Calculated properties

With PBE, we obtain for spinel Cr$_{2}$CuSe$_{4}$ a magnetic moment per atom of 0.73 μ_B/atom. When it is measured, the saturation moment per atom is 0.7243 μB (single crystal, saturation magnetization). With r²SCAN, we obtain for AcNi$_{2}$O$_{6}$Pb (space group Fm$\bar{3}$m) a magnetic moment per atom of 0.19 μ_B/atom.